First-principles data

Crystal & Symmetry & System & Theory & Remark & Result & lab value \\
\hline
tetragonal Ta$_{3}$In & P4/mmm & - & HISS & without LO-TO splitting & highest zone-center phonon 193 cm-1 & - \\
trigonal Mg$_{2}$STe & P3m1 & at 1 GPa & HSE06 hybrid DFT & - & calculated smallest direct gap 2.415 eV & - \\
monoclinic In$_{2}$Se$_{2}$S & Cm & - & HSE06+D3(BJ) & - & calculated band gap 1.65 eV & - \\
orthorhombic In$_{3}$AlAs$_{3}$P & Pmm2 & - & HSE06 hybrid DFT & - & mean distance from As to its 4 nearest neighbours 2.599 Å & - \\
orthorhombic CoAsTe & Pmn2$_{1}$ & - & r2SCAN meta-GGA & - & density of states within about 0.2 eV of the Fermi level 0.213 states/eV per atom; shear modulus (Hill average) 82.69 GPa; Young's modulus (Hill average) 199.9 GPa; Poisson's ratio (Hill average) 0.209; longitudinal speed of sound in a polycrystal 5.343 km/s; transverse speed of sound in a polycrystal 3.241 km/s & - \\
Cd4SSeTe2 & P3m1, trigonal & - & PBEsol+D3(BJ) & without LO-TO splitting & highest zone-center phonon 293 cm-1 & - \\
In2Al2AsSb3 & R3m & - & DFT (PBEsol) & - & elastic constant C44 22.46 GPa; Poisson's ratio (Hill average) 0.286; Vickers hardness (empirical estimate) 3.829 GPa; longitudinal speed of sound in a polycrystal 4.120 km/s; transverse speed of sound in a polycrystal 2.256 km/s; elastic Debye temperature 240.6 K & - \\
orthorhombic CsLuScF$_{7}$ & Amm2 & - & DFT (PBEsol) & - & shear modulus (Hill average) 37.04 GPa; Young's modulus (Hill average) 95.45 GPa; highest zone-centre vibration of the computed cell 506.0 cm⁻¹; energy of mixing from CsSc2F7 and CsLu2F7 in the Cmmm structure 7.014 meV/atom; Poisson's ratio (Hill average) 0.288; longitudinal speed of sound in a polycrystal 4.925 km/s & - \\
cubic gold(I) sulfide & Pn$\bar{3}$m & at 2 GPa & rMS-RPBEl & - & volume 24.0 Å³/atom & Au2S (Pn-3m) at ambient pressure: volume = 21.09 Å³/atom (diffraction) \\
rhombohedral Ga$_{4}$AlPSb$_{4}$ & R3m & - & AM05 & - & volume 27.2 Å³/atom & - \\
wurtzite gallium phosphide & P6$_{3}$mc & at 2 GPa & r2SCAN meta-GGA & - & lattice constant a 3.814 Å; lattice constant c 6.293 Å; density 4.219 g/cm³; mean distance to the nearest neighbour 2.341 Å; shortest distance from Ga to its first shell of neighbours 2.341 Å; longest distance from Ga to its first shell of neighbours 2.351 Å & GaP (P63mc): a = 3.839, c = 6.34 Å (nanostructure, powder X-ray diffraction); GaP (cubic -43m, F-43m) at ambient pressure: density = 4130 kg/m³ \\
AuS2Br & C2221 & - & BEEF-vdW & - & volume 30.1 Å³/atom & - \\
tetragonal RhZn$_{2}$Ga & P4/mmm & - & r2SCAN meta-GGA & - & resistivity at 300 K 22.0 μΩ cm & - \\
CaSnTe2 & R-3m & - & r2SCAN meta-GGA & - & hole mass (harmonic mean over directions) 0.242 m_e & - \\
Cs2HfI6 & Fm-3m & - & HSE06 hybrid DFT & - & volume 47.1 Å³/atom & volume = 43.46 Å³/atom (diffraction) \\
ZrPtGa & P63/mmc & -0.75% uniaxial strain along [11-20] & r2SCAN meta-GGA & - & density of states within about 0.2 eV of the Fermi level 0.587 states/eV per atom; energy relative to the unstrained cell 0.687 meV/atom; uniaxial stress, positive in tension -1.644 GPa & - \\
rhombohedral rubidium iodate & R3m & at the lattice parameters of CsIO$_{3}$ & G0W0+BSE & - & binding energy of the lowest direct exciton 1.102 eV; energy of the lowest bright exciton 4.203 eV; refractive index at 589 nm with excitons 1.815 & - \\
cubic Ni$_{2}$AlSi & Fm$\bar{3}$m & - & TM & - & volume 11.1 Å³/atom & - \\
YTeBr & P4/nmm & on the lattice of YTeCl & vdW-DF2 & - & calculated band gap 0.78 eV & - \\
tetragonal Cu$_{2}$InGaSe$_{4}$ & I$\bar{4}$ & +2% axial strain along [110] at fixed cross-section & DFT (PBEsol) & without LO-TO splitting & highest zone-center phonon 225 cm-1 & - \\
monoclinic NaTe & C2/m & - & DFT (PBEsol) & - & volume 29.8 Å³/atom & - \\
trigonal Pb$_{2}$CGe & P3m1 & - & DFT-LDA & - & density of states within about 0.4 eV of the Fermi level 0.225 states/eV per atom & - \\
MgPtCuPb & F-43m & - & HSE06 hybrid DFT & - & lowest optical phonon at the zone centre (negative if imaginary) 64.96 cm⁻¹ & - \\
orthorhombic Pt$_{4}$AuCuSn$_{2}$ & Amm2 & - & DFT (PBEsol) & - & volume 16.1 Å³/atom & - \\
InGaSe2 & P21/m & - & DFT (PBEsol) & doubtful: it relaxed to a cell whose proportions differ from the given one's by over 8% & mean electronic relative permittivity 10.42; long-wavelength refractive index (mean over directions) 3.228 & - \\
hcp rubidium & P6$_{3}$/mmc & - & BEEF-vdW & - & density of states within about 0.2 eV of the Fermi level 0.901 states/eV per atom; mean Fermi velocity 7.162 10⁵ m/s; energy relative to the bcc structure 2.40 meV/atom & - \\
tetragonal RuCoNiAl$_{3}$ & P4mm & +2% biaxial strain parallel to (001) & r2SCAN meta-GGA & - & density of states within about 0.2 eV of the Fermi level 0.359 states/eV per atom; Drude plasma energy (mean over directions) 4.062 eV; Drude plasma energy (in the basal plane) 4.338 eV; Drude plasma energy (along c) 3.444 eV; resistivity times mean free path, ρλ (mean over directions) 16.42 10⁻¹⁶ Ω m²; resistivity times mean free path, ρλ (in the basal plane) 13.67 10⁻¹⁶ Ω m² & - \\
monoclinic Ca$_{2}$Al$_{4}$SeS$_{7}$ & Pm & - & DFT (PBEsol) & - & bulk modulus 43 GPa & - \\
monoclinic Rb$_{2}$BaThTe$_{4}$ & P2/m & - & r2SCAN+D3(BJ)-ATM+SOC & - & volume 42.4 Å³/atom & - \\
cubic Mg$_{2}$NiAg & Fm$\bar{3}$m & at the lattice parameters of Mg$_{2}$PtAg & DFT-LDA & - & magnetic moment 0.00 μB/atom & - \\
tetragonal MgSn$_{2}$S$_{2}$Se & I4/mmm & - & DFT (PBEsol) & - & extinction coefficient at 193 nm 2.112 & - \\
BaNiSO & Cmcm & - & DFT (PBEsol) & - & density of states within about 0.4 eV of the Fermi level 0.712 states/eV per atom; highest zone-centre vibration of the computed cell 528.9 cm⁻¹ & - \\